According to r²SCAN, PtAg8 (space group I4/mmm) has a ΔH_f of -0.02 eV per atom.
According to r²SCAN, Sn2AsTe (space group R-3m) has a ΔH_f of -0.12 eV per atom.
According to r²SCAN, HfSi2GeO8 (space group Cmmm) has a ΔH_f of -2.68 eV per atom.
According to r²SCAN, MgCd2Zn3Se6 (space group Pmm2) has a ΔH_f of -0.91 eV per atom.
According to PET-MAD-S 1.6 (machine-learned potential), Rb2AuI (space group Cmcm) has a ΔH_f of -1.05 eV per atom.
At the r²SCAN level, BaCaOS (space group P63mc) shows a ΔH_f of -2.61 eV per atom.
According to LDA, Sn2Sc2Te5 (space group P-3m1) has a ΔH_f of -0.77 eV per atom.
At the LAK level, Cd2BeSSe2 (space group P3m1) (remark: doubtful: it includes the strain energy of another functional's geometry) shows a ΔH_f of -0.79 eV per atom.
According to MACE-MPA-0+D3(BJ) (machine-learned potential), BaPbTi2O6 (space group P4mm) has a ΔH_f of -2.91 eV per atom.
According to MS-PBEl, MgSb2O6 (space group P-31m) has a ΔH_f of -1.68 eV per atom. As measured, MgSb2O6 (bystromite (tetragonal), P42/mnm) has a formation enthalpy of -1743 kJ/mol, or -2.007 eV/atom (powder, 298.15 K, high-temperature oxide melt solution calorimetry).
At the HSE06 level, Sn2ZnO3 (space group C2/m) shows a ΔH_f of -1.00 eV per atom.
According to r²SCAN, RbCsMgBr4 (space group I4mm) has a ΔH_f of -2.01 eV per atom.
At the r²SCAN level, BaMg2In2 (space group I4/mmm) shows a ΔH_f of -0.42 eV per atom.
According to BEEF-vdW, Pd2AgSn2 (space group P-3m1) has a ΔH_f of -0.34 eV per atom.
At the MS-B86bl level, BaLa2InN (space group P4/mmm) shows a ΔH_f of -0.66 eV per atom.
At the r²SCAN+SOC level, ZrAuIn (space group P63mc) shows a ΔH_f of -0.58 eV per atom.
At the r²SCAN level, Pt6AuMn (space group Fm-3m) (remark: not the ground state) shows a ΔH_f of -0.21 eV per atom.
According to PBEsol, Ca4Mg2SSe5 (space group C2/m) has a ΔH_f of -1.79 eV per atom.
According to PET-OMAD-S (machine-learned potential), MgY3C (space group Pm-3m) has a ΔH_f of -0.26 eV per atom.
At the r²SCAN level, Au2AgCu (space group Cmmm) shows a ΔH_f of -0.02 eV per atom.
At the r²SCAN+D3(BJ)-ATM level, LiVO3 (space group Cm) shows a ΔH_f of -2.48 eV per atom.
According to r²SCAN+D3(BJ), Au2InGaTe4 (space group P1) has a ΔH_f of -0.23 eV per atom.
At the HSE06 level, SnGeSi (space group C2/m) (remark: doubtful: it includes the strain energy of another functional's geometry) shows a ΔH_f of 0.08 eV per atom.
According to BEEF-vdW, MgSnS2 (space group P3m1) has a ΔH_f of -0.96 eV per atom.